First-principles data

Q: What does r2SCAN meta-GGA give for monoclinic Na2Ca3Si3O10 (C2/c)?
A: The shear elastic modulus is 44 GPa and the Young's modulus is 113 GPa.

Q: What does r2SCAN meta-GGA give for trigonal LiTbCu2P2 (P-3m1)?
A: The shear elastic modulus is 63 GPa and the Young's modulus is 154 GPa.

Task: estimate the r2SCAN meta-GGA result for orthorhombic Ir3Ge4 (Pnma).
Answer: shear elastic modulus 79 GPa and Young's modulus 208 GPa

Task: estimate the r2SCAN meta-GGA result for tetragonal Ni5GeSi (P4/mmm).
Answer: shear elastic modulus 94 GPa and Young's modulus 244 GPa

Q: What does DFT (PBEsol) give for hexagonal ZrIrSn (P-62m)?
A: The shear elastic modulus is 70 GPa and the Young's modulus is 185 GPa.

Q: What does r2SCAN+U give for triclinic Sr14Fe14O39 (P1)?
A: The shear elastic modulus is 78 GPa and the Young's modulus is 197 GPa.

Task: estimate the r2SCAN+rVV10 result for monoclinic Ge2Te3 (C2/m).
Answer: shear elastic modulus 6 GPa and Young's modulus 16 GPa

Q: What does r2SCAN meta-GGA give for Fe15RuPt40 (P1)?
A: The shear elastic modulus is 69 GPa and the Young's modulus is 188 GPa.

Q: What does r2SCAN meta-GGA give for trigonal Ti3O (P-31c)?
A: The shear elastic modulus is 53 GPa and the Young's modulus is 144 GPa.

Q: What does r2SCAN meta-GGA give for Pd6CuTe (Fm-3m)?
A: The shear elastic modulus is 28 GPa and the Young's modulus is 78 GPa.

Task: estimate the r2SCAN meta-GGA result for TiNiGe (Pnma).
Answer: shear elastic modulus 92 GPa and Young's modulus 234 GPa

Task: estimate the r2SCAN+rVV10 result for trigonal Hg2Tl7 (P-3m1).
Answer: shear elastic modulus 6 GPa and Young's modulus 18 GPa

Task: estimate the r2SCAN meta-GGA result for monoclinic Zr2TiGeO8 (P2).
Answer: shear elastic modulus 80 GPa and Young's modulus 213 GPa

Task: estimate the r2SCAN meta-GGA result for hexagonal Gd2O3 (P-3m1).
Answer: shear elastic modulus 50 GPa and Young's modulus 135 GPa
When Gd2O3 (C2/m) is measured, the shear modulus is 58.8 GPa (polycrystal, room-temperature moduli extrapolated linearly to zero porosity). When Gd2O3 (phase not stated) is measured, the Young's modulus is 124 GPa (ceramic, containing about 2% Tb, sintered at 1500 C).

Q: What does r2SCAN+rVV10 give for orthorhombic LaBiSe3 (Pnma)?
A: The shear elastic modulus is 24 GPa and the Young's modulus is 63 GPa.

Q: What does r2SCAN+rVV10 give for Cu2MoO4 (C2/c)?
A: The shear elastic modulus is 31 GPa and the Young's modulus is 82 GPa.

Task: estimate the r2SCAN meta-GGA result for antiperovskite Sc3SnC.
Answer: shear elastic modulus 88 GPa and Young's modulus 208 GPa

Task: estimate the r2SCAN meta-GGA result for WRu3 (P-6m2).
Answer: shear elastic modulus 145 GPa and Young's modulus 379 GPa

Q: What does r2SCAN meta-GGA give for Sr3Y(BO3)3 (R-3)?
A: The shear elastic modulus is 40 GPa and the Young's modulus is 99 GPa.

Q: What does r2SCAN meta-GGA give for orthorhombic TaBeGa (Imma)?
A: The shear elastic modulus is 145 GPa and the Young's modulus is 343 GPa.

Task: estimate the r2SCAN+rVV10 result for triclinic ZnNb12Se16 (P-1).
Answer: shear elastic modulus 50 GPa and Young's modulus 125 GPa

Q: What does r2SCAN+rVV10 give for monoclinic ZnAl2Se2S2 (C2)?
A: The shear elastic modulus is 30 GPa and the Young's modulus is 75 GPa.

Task: estimate the r2SCAN meta-GGA result for monoclinic NdTaO4 (C2/c).
Answer: shear elastic modulus 68 GPa and Young's modulus 176 GPa

Q: What does r2SCAN meta-GGA give for monoclinic Hf5Zr2N2 (C2/m)?
A: The shear elastic modulus is 61 GPa and the Young's modulus is 159 GPa.